Calculated properties

At the PET-OMat-S (machine-learned potential) level, As5 Ga3 In3 P1 (No. 146) shows a volume of 26 Å³/atom.

At the GGA-PBEsol level, Co1 Rh4 (No. 12) shows a volume of 13 Å³/atom.

According to GGA-PBEsol, O3 Sb1 Sm3 (No. 12) has a volume of 20 Å³/atom. As measured, O3 Sb1 Sm3 (C2/m) has a volume of 19.74 Å³/atom (293 K, diffraction).

At the GGA-PBEsol level, Al1 B1 In1 P3 (No. 31) shows a volume of 18 Å³/atom.